First-principles data

Crystal & Symmetry & experimental value & Theory & Result \\
\hline
La$_{15}$Pt$_{44}$B$_{16}$ & P4 & - & r2SCAN meta-GGA & E$_{form}$ -0.95 eV/atom \\
Mg$_2$BePCl$_3$ & P$\bar{3}$m1 & - & SCAN & E$_{form}$ -1.61 eV/atom \\
LiMg$_4$InO$_6$ & P4/nmm & - & r2SCAN+rVV10 & G 115 GPa; elastic modulus 277 GPa \\
Zr$_2$SiAsSe$_2$ & P$\bar{4}$m2 & - & r2SCAN meta-GGA & magnetic moment per atom 0.00 Bohr magnetons per atom \\
TiVO$_4$F·H$_2$O & P1 & - & HSE06 hybrid DFT & calculated direct gap E$_g$^dir 3.72 eV \\
Ca$_4$GeSi & Pmc2$_1$ & - & r2SCAN+rVV10 & volume per atom 27.3 Å3/atom \\
iridarsenite (IrAs$_2$) & P2$_1$/c & volume = 17.34 Å³/atom (diffraction) & r2SCAN meta-GGA & volume per atom 17.6 Å3/atom \\
hexagonal MgB$_2$(11$\bar{2}$2) & - & - & DFT (PBEsol) & specific surface energy 2.08 J m⁻² \\